We ran PBE+D3 on ordered Ga0.75Al0.25P0.75Sb0.25 [Pmm2] and found that its volume is 22.8 Å³ per atom.
When SiGe2C [P-4m2] is calculated with GFN1-xTB (tight binding), the volume is 18.0 Å³ per atom.
We ran GGA-PBEsol on ordered Zr0.5Ti0.5S [P4mm] and found that its volume is 16.1 Å³ per atom.
We ran GGA-PBEsol on YbH2 [Pnma] and found that its volume is 10.7 Å³ per atom. When it is measured, the volume is 11.78 Å³/atom (diffraction).
When rock-salt TiN [Fm-3m] is calculated with GGA-PBE, the volume is 9.6 Å³ per atom. As measured, it has a volume of 9.49 Å³/atom (diffraction).
We ran GGA-PBE on NbInN2 [P4/mmm] and found that its volume is 12.3 Å³ per atom.
We ran GGA-PBE on BaGa2As2 [P21/c] and found that its volume is 26.9 Å³ per atom. When it is measured, the volume is 25.62 Å³/atom (200 K, diffraction).
When B1 HfN is calculated with optB86b-vdW, the volume is 11.5 Å³ per atom. In the lab, it shows a volume of 11.53 Å³/atom (diffraction).